[BEEF-vdW] potassium telluride (Fm-3m, cubic): lattice constant a = 8.306 Å; vs observed: a = 8.15 Å (fluorite, X-ray diffraction)
[revTPSS] niobium pentabromide (P-1, triclinic) (remark: it relaxed far from the starting structure): formation energy = -0.90 eV atom⁻¹; vs observed: NbBr5 (phase not stated): formation enthalpy = -565 kJ/mol, or -0.976 eV/atom
[HSE] Bi3FeMo2O12 (C2/c), on the r2SCAN+rVV10 structure (remark: on the structure from r²SCAN+rVV10): ε∞ = 5.21
[HSE] K2CuNbS4 (Fddd), on the r2SCAN+rVV10 structure: calculated energy band gap = 2.98 eV
[optB88-vdW] α-InCl (P213): calculated energy band gap = 2.18 eV
[rVV10] tugarinovite (molybdenum dioxide): spin contribution to the Mo magnetic moment = 0.00 μ_B
[RPBE] Fe2MnSi (Fm-3m): formation energy = -0.30 eV atom⁻¹
[GGA-PBEsol] ThCr2Si2-type LaPd2As2: volume = 19.0 Å^3/atom
[r2SCAN+rVV10, corrected for spin-orbit coupling] thallium lead iodide (Cmcm, orthorhombic): calculated energy band gap = 1.65 eV; vs observed: optical gap = 2.17 eV (at an unstated temperature, by optical absorption, on a single crystal)
[PBE+D3, Reuss's bound, as under hydrostatic pressure] delafossite palladium cobaltate (R-3m, rhombohedral): bulk modulus K = 209 GPa; vs observed: bulk modulus = 224 GPa (delafossite, 3rd-order Birch-Murnaghan fit, high-pressure XRD)
[r2SCAN-L] monoclinic copper(II) fluoride: lattice constant a = 3.399 Å, cell parameter along the b axis = 4.520 Å, c-axis lattice parameter = 5.322 Å, unit-cell angle β = 120.76 degrees; vs observed: a = 3.294, b = 4.568, c = 5.358 Å (4.2 K, neutron powder diffraction, on the paper's own axes)
[G0W0 from r2SCAN] KGaSnSe4 (I222), on the r2SCAN+rVV10 structure: calculated energy band gap = 3.27 eV; vs observed: KGaSnSe4 (β, monoclinic): band gap = 1.73 eV (composition K0.996Ga1.038Sn0.963Se4)
[rev-vdW-DF2] spinel zinc manganite (remark: in its own antiferromagnetic order): net magnetization = 0.00 Bohr magnetons per atom
[B3LYP] Ca5(BO3)3F (Cm, monoclinic): volume = 12.9 Å^3/atom; vs observed: volume = 12.59 Å³/atom (diffraction)
[MS2] half-Heusler yttrium platinum antimonide: calculated lowest direct bandgap = 0.43 eV; vs observed: band gap = 0.16 eV (high-temperature resistivity)
[PBE0] Lu2O3 (Ia-3): elastic stiffness coefficient c33 = 245 GPa, elastic stiffness coefficient c44 = 83.7 GPa, elastic stiffness coefficient c66 = 83.7 GPa
[GGA-PBEsol] HoAu2 (I4/mmm, tetragonal): volume = 19.9 Å^3/atom; vs observed: volume = 20.15 Å³/atom (diffraction)
[B3LYP] Ca2InNbO6 (P2_1/c, monoclinic): lattice constant a = 5.555 Å, cell parameter along the b axis = 5.754 Å, c-axis lattice parameter = 9.733 Å, unit-cell angle β = 124.93 degrees
[HSE] rock-salt AgF (Fm-3m), on the r2SCAN structure: calculated lowest direct bandgap = 3.05 eV; vs observed: smallest direct gap = 4.63 eV (single crystal, direct transition at zone centre)
[PBE0] hexagonal CrH (P63/mmc) (remark: in its own antiferromagnetic order): net magnetization = 0.00 Bohr magnetons per atom
[RPA] millerite (nickel(II) sulfide), r²SCAN-relaxed geometry: formation energy = -0.37 eV atom⁻¹; vs observed: formation enthalpy = -82 kJ/mol (millerite, 298.15 K)
[revPBE+D3] cerium phosphate (P2_1/c, monoclinic): formation energy = -2.87 eV atom⁻¹; vs observed: formation enthalpy = -1964 kJ/mol, or -3.392 eV/atom (powder, 298 K, oxide melt solution calorimetry)
[GGA-PBEsol] Heusler Pd2ZrAl (Fm-3m, cubic): formation energy = -0.82 eV atom⁻¹
[r2SCAN0] yttrium aluminum garnet (YAG): volume = 10.7 Å^3/atom; vs observed: volume = 10.80 Å³/atom (293 K, diffraction)